Pb2SiGe2 (R3m) by DFT (r2SCAN) → density of electronic states g(E) within roughly 0.2 eV on either side of the Fermi level 0.273 states/eV per atom
Al4W2Mo3 (P-3m1) by RPA@r2SCAN → heat of formation 0.1 eV/atom
RbBeSb (P63/mmc) by DFT (r2SCAN) → bulk elastic modulus 32 GPa
Sc4PTe4 (I4/m) by PET-OMat-S (machine-learned potential) → elastic tensor component C44 23.05 GPa, VRH Poisson's ratio 0.227, longitudinal acoustic velocity (polycrystalline average) 4.274 km s⁻¹, speed of sound (shear waves, polycrystal) 2.539 km s⁻¹, Debye temperature (elastic) 280.5 K
CuGaO2 (C2), ordered I-4 structure by SevenNet-0 (machine-learned potential) (remark: doubtful) → V/N 12 Å³ per atom [experiment: CuGaO2 (R-3m): volume = 11.32 Å³/atom (diffraction)]
Ca2In (Cmc21) by optB88-vdW (remark: doubtful: it includes the strain energy of another functional's geometry) → heat of formation -0.3 eV/atom
HfMgTi2Sb2 (I4mm) by revTPSS → calculated band gap E_g 0.0 eV
MnCo2Al4 (R-3m) by LDA+SOC → density of electronic states g(E) within roughly 0.2 eV on either side of the Fermi level 0.469 states/eV per atom, maximum atom-resolved spin moment 2.455 μB, maximum on-site orbital magnetic moment (absolute value) 0.028 μB
SrAg2GeSi (I4mm) by DFT (r2SCAN) → V/N 21 Å³ per atom
ordered Mg0.4Zn0.6Se0.6Te0.4 (R3m) by DFT (PBEsol) → V/N 26 Å³ per atom
Hf5Os4Co (P4/mmm), -3% biaxial strain in the (001) plane by AM05 → magnetic moment 0.1 μ_B/atom
TlTaF8 (Amm2) by DSH → calculated direct band gap 6.810 eV, median of the optical transition energies 15.48 eV
NaBi2S3F (P21/m) by B3PW91 → onset of the high-absorption region (α ≥ 10/μm) 3.287 eV, reflectance at 589 nm 26.19 %, n(589 nm) 3.097, k (589 nm) 0.000, n(193 nm) 1.402, k (193 nm) 2.477
vacancy-ordered double perovskite Cs2PtCl6, -0.8% strain applied along the [110] axis by hybrid DFT (HSE06) (remark: doubtful) → m_e* 0.79 m₀
ScSbGa2O6 (R3) by DFT (r2SCAN) → heat of formation -2.3 eV/atom
In3Te4 (R-3m), +2.25% [11-20]/[0001] shear strain by HSE06+D3(BJ) → density of electronic states g(E) within roughly 0.2 eV on either side of the Fermi level 0.184 states/eV per atom, strain-induced change in total energy 0.929 meV/atom, σ_shear 0.449 GPa
CmO2 (Fm-3m), ε_biax = -1.5% in the (111) plane, all other strains zero by DFT (r2SCAN) (remark: doubtful) → density of electronic states g(E) within roughly 0.2 eV on either side of the Fermi level 0.572 states/eV per atom, Fermi velocity averaged over the Fermi surface 2.028 10⁵ m/s, spin polarisation near the Fermi level 100 %
UNi5 (F-43m) by DFT (PBEsol) (remark: without LO-TO splitting) → ω_max(Γ) 415 cm^-1
Ir3B2 (Imma), -1% strain applied along the [001] axis by BEEF-vdW → density of electronic states g(E) within roughly 0.2 eV on either side of the Fermi level 0.367 states/eV per atom
W2Mo2CrN5 (P3m1), at 15 GPa by DFT (r2SCAN) → V/N 9 Å³ per atom
CaCuZn2Se4 (I-42m) by DFT-LDA → heat of formation -0.6 eV/atom
ordered GaTe0.25Se0.75 (Cm), +2.4% strain applied along the [010] axis by rev-vdW-DF2 → harmonic mean of the directional hole effective masses 0.131 m₀, strain-induced change in total energy 3.221 meV/atom, uniaxial stress σ (positive in tension) 1.646 GPa
Hf2TiIrO8 (C2/m), -1.5% biaxial strain parallel to (001) by DFT (PBEsol) → V/N 11 Å³ per atom
Ba2CaSe3 (P-3m1) by r2SCAN0 → calculated band gap E_g 3.7 eV